DFT results

DFT-r2SCAN predicts that strontium molybdenum oxide (Sr2MoO5) [P4mm, tetragonal] has a V/N of 16.2 Å³/atom.
r²SCANh predicts that FeMoO3 [C2/m] has a V/N of 11.3 Å³/atom.
r²SCAN+rVV10 gives intermetallic Cr2Bi3 [Pm, monoclinic] a V/N of 26.4 Å³/atom.
DFT-r2SCAN predicts that pyrite-type ruthenium(IV) oxide (non-spin-polarized) has a V/N of 9.4 Å³/atom. As measured, RuO2 (P42/mnm) has a volume of 10.45 Å³/atom (diffraction).
r²SCAN+U predicts that strontium bismuth iron oxide (Sr2BiFeO6) [Cmc21, orthorhombic] has a V/N of 16.3 Å³/atom.
DFT-r2SCAN gives titanium niobium germanide (Ti3NbGe2) [P-62m, hexagonal] a V/N of 16.3 Å³/atom.
DFT-r2SCAN predicts that ilmenite silver antimonate has a V/N of 13.8 Å³/atom. In experiments on AgSbO3 (Fd-3m), the volume is 13.44 Å³/atom (298 K, diffraction).
DFT-r2SCAN predicts that intermetallic LaCr3 [P4/nmm, tetragonal] has a V/N of 20.3 Å³/atom.
r²SCAN+U gives Zn2Fe3In6VO18 [P-62m, hexagonal] a V/N of 11.8 Å³/atom.
r²SCAN+rVV10 predicts that scandium titanium antimonide (ScTi3Sb4) [R-3m, rhombohedral] has a V/N of 22.6 Å³/atom.
r²SCAN+U gives calcium lanthanum iron oxide (CaLaFeO4) [P4/nmm, tetragonal] a V/N of 13.1 Å³/atom.
HSEsol predicts that thallium silver fluoride (TlAgF4) [R-3m, rhombohedral] has a V/N of 14.1 Å³/atom.
r²SCAN+rVV10 gives indium bismuth selenide (In5BiSe) [P1, triclinic] a V/N of 28.7 Å³/atom.
DFT-r2SCAN gives cesium strontium iodide (CsSrI3) [Pnma, orthorhombic] a V/N of 48.1 Å³/atom.
DFT-r2SCAN predicts that In3C2F [I4/mmm, tetragonal] has a V/N of 20.1 Å³/atom.
DFT-r2SCAN gives indium silicide (InSi6) [P-3m1, trigonal] a V/N of 21.3 Å³/atom.
DFT-r2SCAN gives Th2TcAuSnTe [R3m, rhombohedral] a V/N of 26.5 Å³/atom.
r²SCAN+rVV10 gives Nb2Ni3P4 [R-3m] a V/N of 14.2 Å³/atom.
r²SCAN+rVV10 gives FeBSe3 [C2/m, monoclinic] a V/N of 18.2 Å³/atom.
DFT-r2SCAN predicts that nickel palladium aluminum telluride (Ni2Pd9AlTe2) [P4/mmm, tetragonal] has a V/N of 16.3 Å³/atom.
DFT-r2SCAN predicts that SrW3 [P-3m1] has a V/N of 27.0 Å³/atom.
DFT-r2SCAN gives lanthanum zirconium nitride (LaZr3N5) [R3, rhombohedral] a V/N of 13.1 Å³/atom.
r²SCAN+rVV10 predicts that gold indium molybdenum sulfide (AuInMoS4) [P21/c, monoclinic] has a V/N of 22.3 Å³/atom.
r²SCAN+U+rVV10 gives CuFe(CO3)2 [C2, monoclinic] a V/N of 10.2 Å³/atom.
DFT-r2SCAN gives intermetallic Ti8VCo [P4/m, tetragonal] a V/N of 16.1 Å³/atom.
DFT-r2SCAN gives indium boride (InB) [P-1, triclinic] a V/N of 17.5 Å³/atom.
r²SCAN+rVV10 predicts that GeSb2S7 [P-1, triclinic] has a V/N of 26.4 Å³/atom.
r²SCAN+rVV10 gives aluminum telluride (Al2Te5) [C2/m, monoclinic] a V/N of 32.5 Å³/atom.
r²SCAN+rVV10 predicts that rhodium platinum indium antimonide (RhPtInSb) [Pmn21, orthorhombic] has a V/N of 19.0 Å³/atom.
DFT-r2SCAN gives orthorhombic lanthanum dititanate [Cmc21, orthorhombic] a V/N of 12.7 Å³/atom. When La2Ti2O7 (P21) is measured, the volume is 12.65 Å³/atom (diffraction).
r²SCAN+U predicts that calcium iron oxide (CaFeO2) [C2/m, monoclinic] has a V/N of 11.9 Å³/atom. In experiments on CaFeO2 (P4/mmm), the volume is 12.69 Å³/atom (diffraction).
DFT-r2SCAN predicts that potassium sodium boride (K2Na3B3) [P-1, triclinic] has a V/N of 32.6 Å³/atom.